At the r2SCAN level, YCo3 (space group Cmcm) shows a volume of 15 Å³/atom. Measurements on YCo3 (R-3m) find a volume of 14.77 Å³/atom (diffraction).

At the r2SCAN level, CoTiO3 (space group R3c) shows a volume of 10 Å³/atom. Measurements on CoTiO3 (R-3) find a volume of 10.31 Å³/atom (diffraction).

At the r²SCANh level, Ag16ScAl15Se8S24 (space group P1) shows a volume of 22 Å³/atom.

According to r2SCAN, Zr6Al24C24O (space group P31m) (without spin polarization) has a volume of 12 Å³/atom.

According to r²SCAN+rVV10, Hg16Zn8CSe24 (space group P1) (no spin) has a volume of 26 Å³/atom.

According to r2SCAN, Co7Ni3 (space group Amm2) has a volume of 11 Å³/atom.

At the r2SCAN level, eta-Mn3N2 (space group I4/mmm) shows a volume of 11 Å³/atom.

According to r2SCAN, Al32SbN31 (space group P-43m) has a volume of 11 Å³/atom.

At the r²SCAN+rVV10 level, BaMg5Sb4 (space group P-3m1) shows a volume of 29 Å³/atom.

At the r2SCAN level, Pt29Sb3 (space group Pm-3m) (without spin polarization) shows a volume of 16 Å³/atom.

According to r²SCAN+rVV10, NaBaScSi2O7 (space group P21/m) has a volume of 13 Å³/atom. Measurements on it find a volume of 13.35 Å³/atom (diffraction).

At the r2SCAN level, PrPdHg5 (space group P4/mmm) shows a volume of 24 Å³/atom.

At the r²SCAN+rVV10 level, Ag3Hg2In3Te8 (space group P-4) shows a volume of 34 Å³/atom.

At the r2SCAN level, BaPtGe3 (space group I4mm) shows a volume of 22 Å³/atom. When it is measured, the volume is 21.31 Å³/atom (293 K, diffraction).

At the r²SCAN+rVV10 level, InAsSe (space group Pnma) shows a volume of 27 Å³/atom.

At the r²SCAN+rVV10 level, HoCu4Al8 (space group I4/mmm) shows a volume of 15 Å³/atom.